{"compound": "BeHgZnS3", "space_group": "Imm2", "system": "-1.5% biaxial strain in the (100) plane", "method": "r²SCAN", "static dielectric constant κ": 14.1}
{"compound": "Hf3CuAl3Si2", "space_group": "P-62m", "method": "r²SCAN", "remark": "doubtful", "e-ph resistivity at 300 K (I ∥ ab) [μΩ cm]": 61.00, "phonon-limited resistivity along the c axis at 300 K [μΩ cm]": 63.89, "electron-phonon interaction constant lambda": 0.165, "electronic mean free path ℓ at 300 K [nm]": 10.81}
{"compound": "CdO", "space_group": "Fm-3m", "system": "+2.4% biaxial strain in the (001) plane", "method": "HISS", "remark": "without LO-TO splitting", "highest phonon wavenumber at q = 0 (without LO–TO splitting) [cm^-1]": 332, "experimental value": "unstrained CdO (rocksalt, Fm-3m): highest zone-centre phonon = 262 cm⁻¹ (infrared measurements)"}
{"compound": "CdAl2S4", "space_group": "I-4", "system": "in the unit cell of CdAl2Se4", "method": "r²SCAN", "lowest Γ-point phonon frequency excluding acoustic modes (imaginary reported as negative) [cm^-1]": 86.75, "average high-frequency dielectric constant": 4.399, "directionally averaged long-wavelength refractive index": 2.097, "birefringence n∥ − n⊥ relative to the optic axis": -0.027}
{"compound": "MgYNS", "space_group": "P4/mmm", "method": "PET-OMat-S+D3(BJ) (machine-learned potential)", "C44 [GPa]": 59.47, "ν (Hill average)": 0.203, "polycrystalline longitudinal elastic wave velocity vl [km/s]": 7.242, "aggregate shear-wave velocity VS [km/s]": 4.419, "θD from elastic constants [K]": 576.1}
{"compound": "SrPdP", "space_group": "I4_1md", "system": "-1% strain applied along the [100] axis", "method": "HSE", "N(E) within ~0.2 eV of EF [states/eV per atom]": 0.342, "energy difference ΔE with respect to the unstrained lattice [meV/atom]": 0.673, "stress along the uniaxial loading direction (positive for tension) [GPa]": -0.952}
{"compound": "Mg4Te5O3", "space_group": "R3", "method": "r²SCAN", "formation energy [eV/atom]": -1.06}
{"compound": "MgSeO4", "space_group": "Pmn2_1", "method": "HSE", "calculated band gap Eg [eV]": 5.33}
{"compound": "alpha-VIr", "space_group": "Cmmm", "system": "-0.5% uniaxial strain along [100]", "method": "HSEsol", "calculated band gap Eg [eV]": 0.00}
{"compound": "Mn", "space_group": "R-3m", "system": "ε_biax = -2% in the (0001) plane", "method": "GGA-PBEsol", "N(E) within ~0.2 eV of EF [states/eV per atom]": 1.346, "avg. Fermi velocity vF [10⁵ m/s]": 3.097, "energy difference ΔE with respect to the unstrained lattice [meV/atom]": 17.04, "average of the two in-plane principal stresses (tension taken as positive) [GPa]": -14.06}
{"compound": "HfPtS3Se", "space_group": "Cm", "method": "HSE", "calculated lowest direct band-gap energy E_dir [eV]": 1.371}
{"compound": "La3Rh2In3", "space_group": "P-62m", "method": "PET-OMAD-S (machine-learned potential)", "volume [A^3/atom]": 24.6}